crystal	symmetry	system	method	remark	result	measured
monoclinic LuLiO₂	P2/m, #10	-	HSE06	-	magnetic moment 0.00 μB/atom	-
orthorhombic InSmBa₂Se₅	Cmc2₁, #36	-	GW (G0W0 from r2SCAN)	4f levels left out	calculated band gap 2.43 eV	-
orthorhombic BaZrF₆ (barium hexafluorozirconate)	Cmme, #67	-	r2SCAN	-	atomic volume 15.0 A^3/atom	volume 15.02 Å³/atom (293 K, diffraction)
tetragonal ZnCuO₂	P4̄m2, #115	-	r2SCAN	-	magnetic moment 0.25 μB/atom	-
CeSc2In	P4/mmm	-	PBE	-	magnetic moment 0.00 μB/atom	-
cubic Pt₃Co	Pm3̄m, #221	-	r2SCAN	-	magnetic moment 0.77 μB/atom	saturation moment per atom 0.61 μB
inverse trirutile WCr₂O₆	P4₂/mnm, #136	-	r2SCAN+U	-	atomic volume 10.4 A^3/atom	volume 10.35 Å³/atom (diffraction)
cubic AlVOs₂	Fm3̄m, #225	-	PBEsol, harmonic	-	lowest Γ-point optical phonon frequency (PBEsol, negative if imaginary) 195 1/cm; PBEsol wavenumber of the highest mode at q = 0 with no LO-TO correction 355 1/cm; PBEsol frequency of the softest cell-doubling mode (negative values denote imaginary modes) 120 1/cm; GGA-PBEsol frequency of the leading phonon instability (negative, 0 if absent) 0 1/cm; upper edge of the PBEsol phonon spectrum 403 1/cm; mean vibrational frequency calculated with the PBEsol functional 220 1/cm	-
CrRh	P4/mmm	-	PBE	-	calculated band gap 0.00 eV	-
tetragonal LiCsCl₂	P4/nmm, #129	-	r2SCAN0	-	calculated band gap 7.58 eV	-
monoclinic Fe₃Mg₇O₁₀	C2/m, #12	-	r2SCAN+U	the magnetic order is undecided	largest local moment 3.54 Bohr magnetons; saturation magnetization 0.30 T; unsigned degree of spin polarisation at E_F 81 %; E(lowest non-FM order) − E(FM) -47 meV per magnetic atom	-
KPd2In3	P6/mmm	-	the learned potential PET-MAD, at its own relaxed structure and not DFT's	-	MLIP-optimized volume 24.25 A^3/atom; E_form (relaxed and evaluated with an ML potential) -0.398 eV atom⁻¹; MLIP E_hull (MLIP-relaxed structure) 79 meV per atom	-
orthorhombic LiCsF₂	Cmcm, #63	-	r2SCAN	-	magnetic moment 0.00 μB/atom	-
hexagonal BeNbB	P6₃/mmc, #194	-	r2SCAN	-	heat of formation -0.70 eV atom⁻¹	-
WMoN2	P63/mmc	no spin	r2SCAN	-	bulk modulus B_0 381 GPa	-
Rb3Mo7S14F3	R3	no spin	r2SCAN+rVV10	-	heat of formation -1.33 eV atom⁻¹	-